Calculated properties

PBE run on VAg3 [Pm-3m] finished: density of electronic states g(E) within roughly 0.2 eV on either side of the Fermi level = 0.697 states/eV per atom, mean Fermi velocity ⟨v_F⟩ = 3.359 10⁵ m/s, spin polarization P close to the Fermi level = 35.73 %, maximum atom-resolved spin moment = 2.716 μB, Voigt–Reuss–Hill shear modulus = 28.05 GPa, VRH-averaged elastic modulus E = 76.53 GPa
PBEsol run on Zr4Co7Si6 [Im-3m], neutral silicon antisite on the cobalt site (6-fold site), 34-atom host supercell, chemical potentials taken from the elemental phases finished: defect formation energy = 2.9 eV
PBE run on α-Ta, (110) surface, d_slab = 9.4 Å finished: surface energy = 2.3 J/m2; vs experimental value: Ta (Im-3m): mean surface energy 2.5 J/m² (solid-vapor, at the melting point)
PET-OMat-S (machine-learned potential) run on MgCoF4 [Cmmm] (remark: without LO-TO splitting) finished: highest optical phonon frequency at Γ = 487 cm^-1
PBEsol run on TaOs2Al [Fm-3m], substitutional gallium on the aluminum site, sublattice concentration 1/8 finished: substitutional energy = 0.9 eV
PBEsol run on MoSi2, (001) surface slab, t ≈ 8 Å, outermost Si atoms replaced with As finished: density of electronic states g(E) within roughly 0.2 eV on either side of the Fermi level = 0.699 states/eV per atom
GLLB-SC run on WMoS2Se2 [Cm], free-standing 2D crystal, 2-layer slab finished: directionally averaged hole effective mass (harmonic mean) = 1.359 mₑ
PBEsol run on L12 Fe3Pd [Pm-3m], (111) surface, d_slab = 8.6 Å (remark: doubtful: it includes the strain energy of another functional's geometry) finished: surface energy = 2.1 J/m2
PBE run on TaW2Mo2N5 [P-6m2], substitutional niobium on the tungsten site, sublattice concentration 1/8 finished: density of electronic states g(E) within roughly 0.4 eV on either side of the Fermi level = 0.491 states/eV per atom
HSE06@PBE run on InAl2P3 [I-4m2], (100) surface, d_slab = 4.0 Å finished: theoretical band gap E_g = 2.6 eV
r2SCAN+rVV10 run on BN [P-6m2], neutral nitrogen vacancy (site 2 of 2), supercell size: 36 atoms finished: total spin moment m_s of the cell = 1 μB, maximum atom-resolved spin moment = 0.104 μB
PW91 run on PtNiSiGe [P21], (001) surface, 14.1 Å film (remark: doubtful: it includes the strain energy of another functional's geometry) finished: surface energy = 1.1 J/m2
HSE06@PBE run on matlockite-type BaFCl [P4/nmm], (100) surface, 6.6 Å film finished: CBM depth below vacuum = 1.0 eV
PBEsol run on ordered Hf0.5Ti1.5N [Amm2], (010) surface, d_slab = 7.0 Å finished: WF = 3.6 eV
PBEsol run on ordered Mg0.5Zn0.5Te [R3m], (11-20) surface, d_slab = 6.6 Å finished: CBM depth below vacuum = 3.6 eV
PBEsol run on MnP-type PdGe [Pnma] finished: V/N = 16 Å^3/atom; vs experimental value: volume 15.75 Å³/atom (diffraction)